First-principles data

| Crystal | Space group | Case | Theory | Remark | Volume [Å^3/atom] | experiment |
|---|---|---|---|---|---|---|
| FeCl2F6 | R-3 | - | r2SCAN+D3(BJ) | - | 14.7 | - |
| ScB4N5 | Imm2 | - | PET-MAD-S 1.6 (machine-learned potential) | - | 7.2 | - |
| HZn2PS5 | P-1 | - | DFT-r2SCAN | - | 20.5 | - |
| CF4 | Cmc21 | at 3 GPa | HSE06+D3 | - | 11.0 | CF4 (C2/c) at ambient pressure: volume = 13.28 Å³/atom (diffraction) |
| AgIn3P2Se2 | P-4m2 | - | DFT-r2SCAN | - | 26.9 | - |
| Li3MgPd4Zn4 | Cm | - | SevenNet-l3i5 (machine-learned potential) | - | 14.6 | - |
| C5H5ClIAs | P21/m | under 2 GPa | r2SCAN+D3(BJ) | - | 14.0 | - |
| NaHSe | P4/nmm | - | rev-vdW-DF2 | - | 21.5 | - |
| Li2WF6 | P-31m | P-31m site ordering, fraction of unlike pairs = 67% | PET-MAD-S 1.6 (machine-learned potential) | - | 10.5 | - |
| C7H8N2O2 | P-1 | - | DFT (LDA) | - | 8.5 | volume = 10.10 Å³/atom (223 K, diffraction) |
| ScWO4 | Cmmm | - | DFT-r2SCAN | - | 11.6 | - |
| InBAsSb | P4/mmm | - | optB88-vdW | - | 21.7 | - |
| hexagonal NbB2 | - | (10-10) in-plane biaxial strain of +1.2% | MACE-MPA-0 (machine-learned potential) | - | 9.7 | - |
| ordered Al1.25Ga0.75NAs | Cm | - | DFT-PBEsol | - | 16.5 | - |
| TaVSi2As2 | P4mm | (110) in-plane biaxial strain of +1.2% | DFT-HSE06 | - | 15.3 | - |
| MgNiAg4Si2S8 | Amm2 | - | PET-OMat-S (machine-learned potential) | - | 21.1 | - |
| ordered MgCo5As1.5P0.5 | C2 | - | DFT-r2SCAN | doubtful: it relaxed to a cell whose proportions differ from the given one's by over 8% | 12.7 | - |
| LuAgMo2O8 | P-3m1 | under 5 GPa | DFT-PBEsol | - | 15.0 | - |
| InNbO4 | P-1 | - | DFT-r2SCAN | - | 11.6 | InNbO4 (P2/c): volume = 11.96 Å³/atom (diffraction) |
| ZrTaFe7 | Cm | - | MACE-MPA-0 (machine-learned potential) | - | 13.3 | - |
| Ag12CuIn3 | P4/mmm | +2.4% uniaxial strain along [110] | PET-OMAD-S (machine-learned potential) | - | 17.2 | - |
| Hf2MnS4 | C2/m | - | DFT-r2SCAN | - | 19.1 | - |
| K2MgCoH6 | P-3m1 | under 2.5 GPa | GAM | - | 13.1 | - |
| YB6 | Pm-3m | (110) in-plane biaxial strain of -2% | PET-OMat-S (machine-learned potential) | - | 9.6 | - |
| ordered Al0.25Ga0.75Sb0.5As0.5 | R3m | - | MACE-MPA-0 (machine-learned potential) | - | 26.6 | - |
| Zr6PdSe2 | P-62m | at 5 GPa | DFT-HSE06 | - | 19.2 | - |
| beta-Hf | - | - | CHGNet 0.3.0 (machine-learned potential) | - | 22.0 | Hf (P63/mmc): volume = 22.38 Å³/atom (diffraction) |
| Cu2BaNb2O7 | I4/mmm | - | DFT (LDA) | - | 12.4 | - |
| C4H5NO3 | P212121 | at 2 GPa | HSE06+D3 | - | 8.3 | C4H5NO3 (P212121) at ambient pressure: volume = 9.60 Å³/atom (295 K, diffraction) |
| SnGe2 | P6222 | - | DFT (LDA) | - | 20.6 | - |
| GaBPAs | R3m | - | BEEF-vdW | - | 17.5 | - |
| Sr2MnWO6 | P21/c | - | DFT-PBEsol | not the ground state | 12.6 | volume = 12.92 Å³/atom (diffraction) |